Compound & Space group & Case & Method & Remark & Result & measured \\
\hline
rock-salt ZnTe & Fm-3m & - & PET-OMat-S (machine-learned potential) & - & isotropic shear modulus μ (Hill approximation) 27.14 GPa; Young's modulus (Voigt–Reuss–Hill average) 70.15 GPa; energy relative to wurtzite 296.6 meV/atom; Poisson's ratio (Voigt–Reuss–Hill average) 0.292; polycrystalline longitudinal sound velocity 3.737 km/s; shear sound speed (polycrystalline) 2.024 km/s & ZnTe (F-43m): shear modulus = 23.5 GPa, Young's modulus = 61.1 GPa, Poisson's ratio = 0.31, longitudinal speed of sound = 3.8 km/s (298 K) \\
Mg2VO4 & Fd-3m & spins ferromagnetic & LDA & - & spin polarisation of the electronic states near the Fermi level 99.59 %; largest local spin magnetic moment μ$_{spin}$ 1.044 Bohr magnetons & - \\
SrCu2SnSe4 & Ama2 & - & PBE & - & theoretical energy band gap 0.32 eV & - \\
HfPt$_{2}$CoSi$_{4}$ & #6 & with the lattice vectors of TiPt$_{2}$CoSi$_{4}$ & PBEsol & - & theoretical energy band gap 0.00 eV & - \\
Ge2SbAlS5 & - & 2D form, -1.6% biaxial strain in its plane & PBE & doubtful & CBM depth below vacuum 4.13 eV & - \\
Sc2TaNbO8 & C2 & - & r2SCAN & - & formation energy -3.42 eV atom⁻¹ & - \\
Sn$_{3}$Ge$_{3}$N$_{8}$ & #6 & under biaxial strain of +2.25% in the (001) plane & PBEsol & - & volume per atom 14.6 Å³/atom & - \\
1T-hafnium(IV) selenide & #164 & under biaxial strain of -1.5% in the (0001) plane & PBE+D3(BJ) & - & volume per atom 23.6 Å³/atom & - \\
LaRh$_{4}$Co$_{3}$O$_{12}$ & #204 & - & r2SCAN & - & largest local spin magnetic moment μ$_{spin}$ 1.870 Bohr magnetons & - \\
MoPt2Si3 & Pmc21 & +3% uniaxial strain along [100], other dimensions held & r2SCAN & - & average nearest-neighbor distance 2.452 Å; minimum distance from Si to its nearest neighbors 2.395 Å; distance from Si to its farthest first-shell neighbor 2.780 Å & - \\
YNi$_{4}$Zn$_{8}$ & #139 & - & PBE & - & formation energy -0.30 eV atom⁻¹ & - \\
Hf$_{2}$ZrTiO$_{8}$ & #25 & +1.5% strain applied along the [100] axis & PBE & - & strain energy per atom 2.192 meV/atom; stress along the uniaxial loading direction (positive for tension) 3.569 GPa & - \\
hcp Ru & P63/mmc & +1% biaxial strain in the (0001) plane, other dimensions held & PBE & - & mean density of states in a window of roughly ±0.2 eV centred on E$_{F}$ 0.791 states/eV per atom; ⟨v$_{F}$⟩ 6.864 10⁵ m/s & - \\
Hf$_{3}$W$_{3}$Ga$_{2}$ & #155 & under biaxial strain of +0.5% in the (0001) plane & PET-OMat-S (machine-learned potential) & - & volume per atom 17.8 Å³/atom & - \\
AuFeOS & Cmme & - & SevenNet-0 (machine-learned potential) & - & volume per atom 15.9 Å³/atom & - \\
GaAl$_{5}$As$_{6}$ & #25 & under biaxial strain of -1.5% in the (001) plane & PBE+D4 & - & theoretical energy band gap 1.37 eV & - \\
YSc$_{2}$AlN$_{4}$ & #12 & under biaxial strain of -2% in the (100) plane & PET-OMat-S (machine-learned potential) & - & strain energy per atom 12.46 meV/atom; avg. in-plane stress (+ = tension) -8.787 GPa & - \\
Cd$_{2}$ZnS$_{2}$Se & #156 & - & PBE+D3(BJ) & - & volume per atom 24.5 Å³/atom & - \\
monoclinic zirconium oxide & #14 & under biaxial strain of +1.5% in the (001) plane & PBEsol & - & volume per atom 11.8 Å³/atom & unstrained ZrO2 (P21/c): volume = 11.72 Å³/atom (diffraction) \\
Li$_{2}$RhInO$_{4}$ & #164 & - & PBEsol & - & density 4.924 g/cm³; average nearest-neighbor distance 1.854 Å; a 3.215 Å; unit-cell parameter c 11.14 Å; average distance from the In site to its 6 nearest neighbors 2.175 Å & - \\
B$_{3}$AlP$_{3}$As & #156 & - & PBEsol & - & elastic stiffness c44 72.37 GPa; Poisson's ratio (Voigt–Reuss–Hill average) 0.208; Vickers hardness (empirical model) 13.72 GPa; polycrystalline longitudinal sound velocity 8.562 km/s; shear sound speed (polycrystalline) 5.201 km/s; elastic-constant Debye temperature T$_{D}$ 709.1 K & - \\
BeAl & P-6m2 & - & LDA & - & formation energy 0.36 eV atom⁻¹ & - \\
Ca$_{6}$Mn$_{2}$Sn$_{7}$ & #12 & - & PBE & - & theoretical band gap on the k-point mesh, which may exceed the true gap (0 if below 0.1 eV) 0.00 eV & - \\
Cs$_{2}$Sr$_{2}$Cl$_{3}$I$_{3}$ & #115 & - & PBE & - & theoretical smallest direct gap 4.029 eV & - \\